Calculated properties

HSE06+D3(BJ) run on Bi3SbSe2Te4 in R3m (remark: without LO-TO splitting) finished: highest zone-center phonon frequency = 185 cm-1
DFT-HSE06 run on Ti2CuGe in P4/mmm (remark: without LO-TO splitting) finished: highest zone-center phonon frequency = 334 cm-1
DFT-r2SCAN run on α-PbO2-type GeO2 in Pbcn, +5.4% shear strain between [001] and [010] (remark: without LO-TO splitting) finished: highest zone-center phonon frequency = 829 cm-1; vs experiment: unstrained GeO2 (rutile, P42/mnm): highest zone-centre phonon = 870 cm⁻¹ (single crystal, nonpolarized backscattering Raman)
DFT-HSE06 run on brookite TiO2 in Pbca, strained +2.25% in shear between [100] and [001] (remark: without LO-TO splitting) finished: highest zone-center phonon frequency = 882 cm-1; vs experiment: unstrained TiO2 (rutile, P42/mnm): highest zone-centre phonon = 826 cm⁻¹ (B2g, highest Raman-active mode)
DFT-HSE06 run on Ni2PtPd in P4/mmm (remark: without LO-TO splitting) finished: highest zone-center phonon frequency = 236 cm-1
DFT-PBEsol run on Co2FePb in Fm-3m (remark: without LO-TO splitting) finished: highest zone-center phonon frequency = 203 cm-1
r²SCAN+D3(BJ) run on 3R-NbSe2, -1% uniaxial deformation along [11-20] (remark: without LO-TO splitting) finished: highest zone-center phonon frequency = 286 cm-1
DFT-PBEsol run on Hg4BeSe2Te3 in Imm2 (remark: without LO-TO splitting) finished: highest zone-center phonon frequency = 412 cm-1
MACE-MPA-0+D3(BJ) (machine-learned potential) run on Mo3S3Se2Te in Cm, biaxially strained by +1.5% in the (001) plane, cell otherwise fixed (remark: without LO-TO splitting) finished: highest zone-center phonon frequency = 406 cm-1
r²SCAN+D3(BJ) run on AsP in P-3m1 (remark: without LO-TO splitting) finished: highest zone-center phonon frequency = 427 cm-1
PET-OMAD-S (machine-learned potential) run on FeNi3Al4 in P4/mmm, +1.2% biaxial strain in the (100) plane (remark: without LO-TO splitting) finished: highest zone-center phonon frequency = 377 cm-1
PET-OMAD-S (machine-learned potential) run on As2Ga2AlSb5 in R3m (remark: without LO-TO splitting) finished: highest zone-center phonon frequency = 323 cm-1
HISS run on LiRuF6 in R-3 (remark: without LO-TO splitting) finished: highest zone-center phonon frequency = 716 cm-1
PET-OMAD-S (machine-learned potential) run on Pb3Mg2S5 in R-3m (remark: without LO-TO splitting) finished: highest zone-center phonon frequency = 326 cm-1
HISS run on Cu3PTe4 in P-43m (remark: without LO-TO splitting) finished: highest zone-center phonon frequency = 327 cm-1
DFT-PBEsol run on In3Al2P3As2 in Imm2 (remark: without LO-TO splitting) finished: highest zone-center phonon frequency = 406 cm-1
DFT-HSE06 run on PtAuSn4 in P4/mmm (remark: without LO-TO splitting) finished: highest zone-center phonon frequency = 167 cm-1
DFT-PBEsol run on K2Li2SeTe in P4mm, -2.4% uniaxial deformation along [110] (remark: without LO-TO splitting) finished: highest zone-center phonon frequency = 358 cm-1
MACE-MPA-0 (machine-learned potential) run on ZrNbMoRu in F-43m (remark: without LO-TO splitting) finished: highest zone-center phonon frequency = 214 cm-1
DFT-HSE06 run on SrCr2C2 in I4/mmm, under biaxial strain of +0.5% in the (001) plane (remark: without LO-TO splitting) finished: highest zone-center phonon frequency = 577 cm-1
DFT-PBEsol run on Zn5S2SeTe2 in R3m (remark: without LO-TO splitting) finished: highest zone-center phonon frequency = 324 cm-1
MACE-MPA-0+D3(BJ) (machine-learned potential) run on ZnPSe2S in P-1 (remark: without LO-TO splitting) finished: highest zone-center phonon frequency = 529 cm-1
DFT-PBEsol run on RhIr2Al4 in R-3m (remark: without LO-TO splitting) finished: highest zone-center phonon frequency = 364 cm-1
DFT-r2SCAN run on Li2CoSnS4 in I-42m (remark: without LO-TO splitting) finished: highest zone-center phonon frequency = 385 cm-1
MACE-MPA-0 (machine-learned potential) run on KAg2SbSe4 in I-42m (remark: without LO-TO splitting) finished: highest zone-center phonon frequency = 210 cm-1
DFT-PBEsol run on HfRh2Pd in P4/mmm (remark: without LO-TO splitting) finished: highest zone-center phonon frequency = 217 cm-1
r²SCAN+D3(BJ) run on CO2 in R-3c, at 2 GPa (remark: without LO-TO splitting) finished: highest zone-center phonon frequency = 2421 cm-1; vs experiment: CO2 (alpha-CO2 (cubic), Pa-3): highest zone-centre phonon = 2344 cm⁻¹ (film, 65 K, infrared transmission spectroscopy)
HSE12 run on MnCuAl in P4/nmm (remark: without LO-TO splitting) finished: highest zone-center phonon frequency = 363 cm-1
DFT-PBEsol run on In2SbAs in I-42d (remark: without LO-TO splitting) finished: highest zone-center phonon frequency = 211 cm-1
MACE-MPA-0 (machine-learned potential) run on ErMn2Si2 in I4/mmm (remark: without LO-TO splitting) finished: highest zone-center phonon frequency = 356 cm-1
r²SCAN+D3(BJ) run on 1T-TaS2 in P-3m1 (remark: without LO-TO splitting) finished: highest zone-center phonon frequency = 383 cm-1; vs experiment: TaS2 (2H, P63/mmc): highest zone-centre phonon = 400 cm⁻¹ (Raman spectroscopy)
r²SCAN+D3(BJ) run on 3R-MoS2, -1% uniaxial deformation along [1-100] (remark: without LO-TO splitting) finished: highest zone-center phonon frequency = 473 cm-1; vs experiment: unstrained MoS2 (P63/mmc): highest zone-centre phonon = 470 cm⁻¹ (300 K, infrared reflectivity)